compound	space group	case	observed	functional	remark	result
HfSeTe	P3m1	at 3 GPa	-	DFT-LDA	-	volume 23.7 Å³ per atom
Ga3NSb2	F222	-	-	SG4	-	volume 21.6 Å³ per atom
manganese(II) niobate	C2/m, No. 12	-	-	DFT (PBEsol)	-	lowest optical phonon at the zone centre (negative if imaginary) -81.20 cm⁻¹
GeS2	P42/mnm	-	GeS2 (I-42d): volume 22.88 Å³/atom (diffraction)	DFT (PBEsol)	-	volume 19.5 Å³ per atom
SnCdHg3S5	R3m	-	-	BLYP	-	volume 30.5 Å³ per atom
HfSiC2	Cm	-	-	DFT (PBEsol)	-	mean electron mass 0.39 electron masses
HgCd₃Te₄	Pmm2, No. 25	-	-	r2SCAN meta-GGA	without LO-TO splitting	top optical phonon 151 cm⁻¹
Li5Br4F	R-3m	-	-	DFT (PBEsol)	without LO-TO splitting	top optical phonon 404 cm⁻¹
KNa₂BiO₄	I4̄2m, No. 121	-	-	DFT (PBEsol)	-	mean electron mass 0.51 electron masses
L12 TiPd3	Pm-3m	+2% biaxial strain in the (001) plane	unstrained TiPd3 (Pm-3m): volume 13.94 Å³/atom (diffraction)	r2SCAN-L	-	volume 15.3 Å³ per atom
Ca5VO6	C2/m	+2% uniaxial strain along [010], other dimensions held	-	vdW-DF-C09	not the ground state	largest spin moment on one atom 2.530 μB
LiC₂S₂	C2/m, No. 12	-	-	r2SCAN+D3(BJ)	-	lowest optical phonon at the zone centre (negative if imaginary) 55.72 cm⁻¹; mean electronic relative permittivity 5.126; long-wavelength refractive index (mean over directions) 2.264
Tl2AgBiCl6	Fm-3m	-	-	DFT-LDA	-	mean electron mass 0.35 electron masses
Y₃ZnIn₂	P4/mmm, No. 123	-	-	DFT (PBEsol)	-	volume 24.2 Å³ per atom
NbMo₂Se₂Te₄	P3m1, No. 156	-	-	DFT-LDA	-	density of states within about 0.2 eV of the Fermi level 0.490 states/eV per atom
Hf₂Ge	I4/mcm, No. 140	+3% [001]/[110] shear strain	-	DFT (PBEsol)	without LO-TO splitting	top optical phonon 260 cm⁻¹
BaZnGeSi₂	I4̄m2, No. 119	-	-	vdW-DF3-opt1	doubtful: it includes the strain energy of another functional's geometry	energy of formation -0.26 eV per atom
HfCuZn₆	P4/mmm, No. 123	-	-	HSE06 hybrid DFT	-	lowest optical phonon at the zone centre (negative if imaginary) 54.43 cm⁻¹
Ti₃Al₂	R3̄m, No. 166	-	-	HSE03	-	density of states within about 0.2 eV of the Fermi level 0.377 states/eV per atom; spin polarisation near the Fermi level -24.22 %; largest spin moment on one atom 0.868 μB
HfZr₃P₂	I4mm, No. 107	-	-	r2SCAN meta-GGA	-	resistivity times mean free path, ρλ (along c) 21.65 10⁻¹⁶ Ω m²
K₂CdSnS₄	I4̄2m, No. 121	P = 3 GPa	-	r2SCAN meta-GGA	-	static permittivity 8.0
BaMgC4	Cmmm	-	-	r2SCAN meta-GGA	-	density 2.952 g/cm³; mean distance to the nearest neighbour 1.691 Å; lattice constant a 5.695 Å; lattice constant b 7.162 Å; lattice constant c 5.783 Å; mean distance from the Ba site to its 10 nearest neighbours 2.940 Å
chalcopyrite copper gallium selenide	-	P = 1 GPa	CuGaSe2 (I-42d) at ambient pressure: volume 21.76 Å³/atom (293 K, diffraction)	DFT-LDA	-	volume 20.5 Å³ per atom
ZrTiTe4	P2/m	+2.4% biaxial strain in the (100) plane, other dimensions held	-	r2SCAN+D3(BJ)	-	density of states within about 0.2 eV of the Fermi level 0.320 states/eV per atom; energy relative to the unstrained cell 10.47 meV/atom; mean in-plane stress, positive in tension 2.279 GPa